titanium tungsten phosphide TiWP2 (space group P-3m1, trigonal); DFT-HSE06; computed energy gap 0.00 eV
Ta2Nb4MoW5 (space group Cm); DFT-r2SCAN; mass density 14.45 g cm⁻³; average nearest-neighbor distance ⟨dNN⟩ 2.778 Å; unit-cell parameter a 5.606 Å; b 9.087 Å; unit-cell parameter c 8.370 Å; lattice parameter β (conventional cell) 109.6 degrees
Ga7As6Sb (space group R3m); PET-OMAD-S+D3(BJ) (machine-learned potential); incompressibility 67 GPa
CaTlSeBr (space group R3m, rhombohedral); DFT-HSE06; computed energy gap 2.95 eV
SrPt2Hg3 (space group P6/mmm), on the lattice of SrPt2Zn3; SevenNet-l3i5 (machine-learned potential) (remark: without LO-TO splitting); ω_max(Γ) 233 cm⁻¹
tungsten molybdenum carbide WMo2C3 (space group Cm, monoclinic); DFT-PBEsol; electrical resistivity at 300 K 8.8 micro-ohm cm
W2SO5 (space group P4mm), +1.5% biaxial strain in the (110) plane, other dimensions held; DFT-r2SCAN (remark: doubtful: two programs disagree under PBEsol); lowest optical phonon frequency at Γ (imaginary shown as negative) -121.8 cm⁻¹
cesium gold fluoride CsAuF6 (space group R-3m, rhombohedral); DFT-r2SCAN (remark: without LO-TO splitting); ω_max(Γ) 627 cm⁻¹; vs experimental value: CsAuF6 (R-3): highest zone-centre phonon = 640 cm⁻¹ (powder, infrared absorption)
AlGaSb2O8 (space group P2), -1% biaxial strain in the (001) plane; DFT-PBEsol (remark: without LO-TO splitting); ω_max(Γ) 775 cm⁻¹
ordered Ge0.6Si0.4 (space group R-3m, rhombohedral), biaxially strained by +3% in the (0001) plane; DFT-HSE06; V/N 22.8 Å³/atom
Ir3Li (space group P4/mmm), on the lattice of Ir3Zn; DFT-PBEsol; average band velocity magnitude at EF 4.744 10⁵ m/s; directionally averaged bare plasma frequency 6.383 eV; in-plane Drude plasma frequency 6.859 eV; Drude ħω_p (c-axis component) 5.305 eV; orientationally averaged ρλ figure of merit 7.036 10⁻¹⁶ Ω m²; in-plane ρ0 × λ (⊥ c) 6.326 10⁻¹⁶ Ω m²
intermetallic NbW2Mo5 (space group I4/mmm, tetragonal); rev-vdW-DF2; computed energy gap 0.00 eV